{"formula": "WMo3S8", "sg": "Imm2", "case": "-0.5% equibiaxial strain in (010)", "xc": "GFN1-xTB (tight binding)", "remark": "doubtful: it relaxed to a cell whose proportions differ from the given one's by over 8%", "V/N [A^3/atom]": 17}
{"formula": "Lu4PtAuAg2", "sg": "R-3m", "xc": "vdW-DF-cx", "calculated energy gap [eV]": 0.0}
{"formula": "ZrTi3O8", "sg": "P2", "case": "at 15 gigapascals", "xc": "DFT-r2SCAN", "remark": "without LO-TO splitting", "highest phonon wavenumber at q = 0 (without LO–TO splitting) [cm-1]": 826}
{"formula": "HfZrC2", "sg": "R-3m", "xc": "DFT-PBEsol", "DOS near EF (about ±0.2 eV) [states/eV per atom]": 0.149}
{"formula": "Al4SbPAs2", "sg": "Pm", "xc": "PET-OMat-S (machine-learned potential)", "remark": "without LO-TO splitting", "highest phonon wavenumber at q = 0 (without LO–TO splitting) [cm-1]": 391}
{"formula": "ScGe2SbTe5", "sg": "P3m1", "xc": "GLLB-SC", "electron band mass [m0]": 0.58}
{"formula": "TiBiFe2O6", "sg": "R3", "case": "under +3.38% shear between [11-20] and [0001]", "xc": "DFT-r2SCAN", "remark": "not the ground state; doubtful: so small a gap may close between the k-points", "calculated energy gap [eV]": 0.0}
{"formula": "C54 TiSi2", "sg": "Fddd", "case": "at 12 GPa", "experiment": "TiSi2 (Fddd) at ambient pressure: band gap 0 eV (a metal, no gap)", "xc": "DFT-PBE", "calculated energy gap [eV]": 0.0}
{"formula": "rock salt CrN", "experiment": "volume 8.92 Å³/atom (diffraction)", "xc": "DFT-PBEsol", "remark": "not the ground state", "V/N [A^3/atom]": 8}
{"formula": "Li4BN2Cl", "sg": "P4/mmm", "xc": "SCAN", "V/N [A^3/atom]": 17}
{"formula": "Rb2TeI6", "sg": "Fm-3m", "xc": "PBE0@PBE", "calculated direct gap Eg,dir [eV]": 2.894}
{"formula": "CaCdBiF", "sg": "P4/nmm", "xc": "DFT-r2SCAN", "V/N [A^3/atom]": 23}
{"formula": "Fe3MnPt3Ni5", "sg": "Pmmm", "xc": "WC", "net magnetic moment μ [μB per atom]": 1.4}
{"formula": "InGaAl2As3Sb", "sg": "P21", "case": "at 4.5 GPa", "xc": "DFT-HSE06", "calculated energy gap [eV]": 1.6}
{"formula": "zinc-blende GaP", "sg": "F-43m", "case": "on the lattice of AlP", "xc": "DFT (LDA)", "mean nearest-neighbor separation [Å]": 2.352, "average of the 4 shortest interatomic distances from the Ga site [Å]": 2.352}
{"formula": "Ba2ZrTiO6", "sg": "Fm-3m", "case": "-1.6% equibiaxial strain in (110)", "xc": "DFT-HSE06", "calculated direct gap Eg,dir [eV]": 3.883}
{"formula": "SnZnTe2", "case": "two-dimensional structure, in-plane strain: +3%, biaxial", "xc": "LAK", "remark": "doubtful", "E_vac − E_VBM [eV]": 5.9}
{"formula": "Mg2SSe", "sg": "P3m1", "case": "at 4 gigapascals", "xc": "DFT-PBE", "V/N [A^3/atom]": 23}
{"formula": "cubic LaAlO3", "experiment": "LaAlO3 (R-3c): band gap 5.6 eV (single crystal, optical measurement)", "xc": "GW (G₀W₀@PBE)", "calculated direct gap Eg,dir [eV]": 4.783}
{"formula": "MgHgSe2", "sg": "R3m", "case": "-1.6% biaxial strain in the (0001) plane", "xc": "MACE-MPA-0 (machine-learned potential)", "E_strained − E_unstrained [meV per atom]": 3.777, "mean in-plane stress σ∥ (positive = tensile) [GPa]": -1.323}
{"formula": "Al3P2As", "sg": "Imm2", "xc": "DFT (LDA)", "lowest optical phonon frequency at Γ (imaginary shown as negative) [cm-1]": 107.1, "mean electronic dielectric constant ε∞": 8.699}
{"formula": "cubic CsSnBr3", "xc": "DFT-r2SCAN", "calculated energy gap [eV]": 0.6}
{"formula": "HfTiGe2", "sg": "Pmmn", "xc": "DFT-PBE", "V/N [A^3/atom]": 18}
{"formula": "InGaAlP3", "sg": "Imm2", "case": "+1% equibiaxial strain in (001)", "xc": "DFT-PBE", "V/N [A^3/atom]": 23}
{"formula": "FeCoAgPb", "sg": "F-43m", "xc": "DFT-PBE", "remark": "doubtful", "DOS near EF (about ±0.2 eV) [states/eV per atom]": 0.632, "spin polarization near EF [%]": -46.68}
{"formula": "Zr2NbN3", "sg": "P-3m1", "xc": "PET-OMat-S (machine-learned potential)", "V/N [A^3/atom]": 12}
{"formula": "RuTiO4", "sg": "Cmmm", "xc": "DFT-HSE06", "calculated energy gap [eV]": 0.0}
{"formula": "Ba2TiRuO6", "sg": "P4/mmm", "xc": "DFT-PBEsol", "DOS near EF (about ±0.2 eV) [states/eV per atom]": 0.369, "spin polarization near EF [%]": 17.75, "max. atomic spin moment ms [Bohr magnetons]": 0.378}
{"formula": "Ru3Pt", "sg": "Pmm2", "case": "+1.6% uniaxial strain along [010], other dimensions held", "xc": "PET-OMat-S (machine-learned potential)", "E_strained − E_unstrained [meV per atom]": 5.486, "σ (uniaxial, tension positive) [GPa]": 7.639}
{"formula": "Sr2CuTeO6", "sg": "I4/m", "experiment": "ordered moment 0.69 μB (tetragonal double perovskite, powder, for Cu, 1.5 K, neutron diffraction)", "xc": "PBE+U+D3(BJ)", "max. atomic spin moment ms [Bohr magnetons]": 0.758}
{"formula": "η-AuSn4", "sg": "Ccce", "xc": "DFT-r2SCAN", "DOS near EF (about ±0.2 eV) [states/eV per atom]": 0.400}
{"formula": "Fe6GeSi", "sg": "P4/mmm", "case": "+1% equibiaxial strain in (001)", "xc": "DFT-PBE", "strain along the (001) plane normal [%]": -1.547}